DFT-PBEsol run on Al2RhNi in Imm2, with the lattice vectors of NiAgAl2 finished: electronic DOS in a window of about ±0.2 eV centered on the Fermi energy = 0.685 states/eV per atom, average v_F = 3.638 10⁵ m/s
DFT-PBEsol run on Ni in Fm-3m finished: electronic DOS in a window of about ±0.2 eV centered on the Fermi energy = 1.668 states/eV per atom, average v_F = 2.829 10⁵ m/s, spin polarization ratio near the Fermi energy = -80.32 %, G_Hill = 107.2 GPa, Young's modulus (Voigt–Reuss–Hill average) = 277.8 GPa, C11 = 314.4 GPa [observed: shear modulus = 78.5 GPa (mean of published measurements), Young's modulus = 200 GPa (fcc), C11 = 250 GPa (298 K)]
DFT-PBEsol run on Zn2Co2Ce3 in C2/m finished: electronic DOS in a window of about ±0.2 eV centered on the Fermi energy = 1.764 states/eV per atom
DFT-r2SCAN run on Mo2W3Nb3 in Cmm2, under uniaxial strain of +3% in the [100] direction finished: electronic DOS in a window of about ±0.2 eV centered on the Fermi energy = 0.565 states/eV per atom, ΔE vs. the undeformed cell = 14.39 meV/atom, uniaxial stress (+ tensile, − compressive) = 9.056 GPa
LAK run on Hg2MgSe3 in P-3m1 finished: electronic DOS in a window of about ±0.2 eV centered on the Fermi energy = 0.364 states/eV per atom
DFT (LDA) run on GaSn3 in Pm-3m, with the lattice vectors of Cu3Ga finished: electronic DOS in a window of about ±0.2 eV centered on the Fermi energy = 0.383 states/eV per atom
DFT-PBEsol run on ordered Ge0.5Si3.5C in Cm, with the lattice vectors of SnSi7C2 finished: electronic DOS in a window of about ±0.2 eV centered on the Fermi energy = 0.057 states/eV per atom
DFT-r2SCAN run on IrHf4 in Ibam, with the lattice vectors of Hf4Co finished: electronic DOS in a window of about ±0.2 eV centered on the Fermi energy = 0.939 states/eV per atom
HSE12 run on AlB2 in P6/mmm, -1% uniaxial strain along [1-100] finished: electronic DOS in a window of about ±0.2 eV centered on the Fermi energy = 0.102 states/eV per atom, ΔE vs. the undeformed cell = 1.638 meV/atom, uniaxial stress (+ tensile, − compressive) = -5.913 GPa
HSE12s run on WCu7 in Fm-3m, on the lattice of WCo7 finished: electronic DOS in a window of about ±0.2 eV centered on the Fermi energy = 0.329 states/eV per atom, spin polarization ratio near the Fermi energy = -8.86 %, largest local magnetic moment (spin contribution) = 2.455 μB
DFT-HSE06 run on Ni2Rh4Ti2B in I4/mmm, under uniaxial strain of +1% in the [110] direction finished: electronic DOS in a window of about ±0.2 eV centered on the Fermi energy = 0.483 states/eV per atom, ΔE vs. the undeformed cell = 0.769 meV/atom, uniaxial stress (+ tensile, − compressive) = 1.999 GPa
DFT-PBEsol run on SnMo4V in Cmmm, pressure: 1.5 GPa finished: electronic DOS in a window of about ±0.2 eV centered on the Fermi energy = 1.002 states/eV per atom
PBEsol+SOC run on VTiS3Se in Pm finished: electronic DOS in a window of about ±0.2 eV centered on the Fermi energy = 0.548 states/eV per atom, largest local magnetic moment (spin contribution) = 0.870 μB, largest absolute orbital contribution to an atom's magnetic moment = 0.016 μB
DFT-PBEsol run on GaCuPdLa in R3m finished: electronic DOS in a window of about ±0.2 eV centered on the Fermi energy = 0.667 states/eV per atom, average v_F = 4.490 10⁵ m/s
DFT-r2SCAN run on B19 RhMo, under uniaxial strain of +2.4% in the [100] direction finished: electronic DOS in a window of about ±0.2 eV centered on the Fermi energy = 0.759 states/eV per atom, average v_F = 5.390 10⁵ m/s, ΔE vs. the undeformed cell = 11.18 meV/atom, uniaxial stress (+ tensile, − compressive) = 9.965 GPa
DFT-r2SCAN run on Pd7PbAs2 in I4/mmm (remark: doubtful) finished: electronic DOS in a window of about ±0.2 eV centered on the Fermi energy = 0.431 states/eV per atom